Calculations on 3R beta-CuCNS (No. 160) with PBE+D3 yield an electron effective mass of 1.39 electron masses.
With PBEsol, we obtain for Sn4SeTe3 (No. 123) (on the lattice of Pb4SeTe3) a shear modulus (Hill average) of 24.90 GPa, a Young's modulus (Hill average) of 60.21 GPa, an elastic constant C11 of 66.64 GPa, an elastic constant C12 of 35.37 GPa, an elastic constant C13 of 2.77 GPa and an elastic constant C33 of 95.41 GPa.
With PBE, we obtain for MoHfTi2Si4 (No. 25) a formation energy of -0.38 eV per atom.
Calculations on a nanosheet of WSSe with PBEsol yield a mean distance to the nearest neighbour of 2.437 Å, a height between the outermost atoms of 3.380 Å, a lattice constant a of 3.208 Å, a lattice constant b of 5.548 Å and a mean distance from the W site to its 6 nearest neighbours of 2.461 Å.
With PBEsol, we obtain for BaSrZr2O6 (Pmm2) (+1.5% uniaxial strain along [001]) a longest distance from O to its first shell of neighbours of 2.201 Å and a mean transverse strain of -0.355 %.
With PBEsol, we obtain for a nanosheet of In2PBr a lattice constant a of 3.803 Å, a lattice constant b of 5.471 Å, a mean distance to the nearest neighbour of 2.648 Å, a height between the outermost atoms of 9.394 Å, a shortest distance from P to its first shell of neighbours of 2.557 Å and a longest distance from P to its first shell of neighbours of 2.814 Å.
Calculations on SnSi3 (No. 115) (-1% biaxial strain in the (110) plane) with HSE06 yield a computed band gap of 0.75 eV.
Calculations on ReO3-type WO3 (+0.5% biaxial strain in the (001) plane) with AM05 (remark: without LO-TO splitting) yield a highest zone-center phonon of 572 cm⁻¹.
With HSE06@PBE, we obtain for a nanosheet of Mo2S3Te an electron affinity of 3.60 eV.
With r2SCAN, we obtain for Au2AgSn (P-6m2) (+1.6% biaxial strain in the (0001) plane, other dimensions held) a mean distance to the nearest neighbour of 2.797 Å, a shortest distance from Sn to its first shell of neighbours of 2.867 Å and a longest distance from Sn to its first shell of neighbours of 2.867 Å.
With PBE, we obtain for Zr4Co7Ge6 (Im-3m) a density of states within about 0.4 eV of the Fermi level of 0.537 states/eV per atom.
With PBEsol, we obtain for VO2 (No. 74) (spins alternating (100) planes) a density of states within about 0.4 eV of the Fermi level of 0.417 states/eV per atom, a largest spin moment on one atom of 0.900 μB and an energy relative to the ferromagnetic start of 36.69 meV per V atom.
Calculations on WMoN2 (P3m1) (P3m1 order with 6% unlike pairs) with PBE (remark: doubtful: it includes the strain energy of another functional's geometry) yield an energy relative to the P3m1 order with 12% unlike pairs of 3.506 meV/atom.
Calculations on CaFeSi2O6 (C2/c) (+2% biaxial strain in the (100) plane) with RPBE yield a magnetic moment of 0.40 μB per atom.
With GFN1-xTB (tight binding), we obtain for fcc Cu a shear modulus (Hill average) of 17.83 GPa, a Young's modulus (Hill average) of 49.42 GPa, an elastic constant C11 of 86.68 GPa, an elastic constant C12 of 64.81 GPa and an elastic constant C44 of 24.75 GPa. As measured, Cu (Fm-3m) has a shear modulus of 44.1 GPa (291 K), a Young's modulus of 125 GPa (annealed), a C11 of 170.2 GPa (single crystal), a C12 of 123 GPa (fcc, single crystal, 298 K) and a C44 of 75.4 GPa (cubic, single crystal, 298 K).
Calculations on moissanite-6H (SiC) (started as P63mc (form 2)) with PBE yield a mean electronic relative permittivity of 7.073, a long-wavelength refractive index (mean over directions) of 2.659 and a birefringence (extraordinary less ordinary index) of 0.045. As measured, it has an electronic permittivity of 6.7 (6H, 300 K), a refractive index of 2.67 (α, 6H) and a size of the birefringence of 0.043 (6-layer polytype, at 589 nm, Thibault's sodium-light value).